Simulation summary

ZnAlPS [R3m, No. 160], compare: mixture by LDA -> V0 (LDA) 19.29 Å³ per atom, formation energy in the local density approximation -0.732 eV/atom
ZrTa₂B₄ [Immm, No. 71], compare: mixture by LDA -> V0 (LDA) 10.43 Å³ per atom, formation energy in the local density approximation -0.935 eV/atom
Fe3Al [Fm-3m], compare: structure by LDA -> V0 (LDA) 10.83 Å³ per atom, formation energy in the local density approximation -0.095 eV/atom, maximum local magnetic moment (LDA) 2.15 μB; vs observed: formation enthalpy = -78 kJ/mol (assessed experimental data)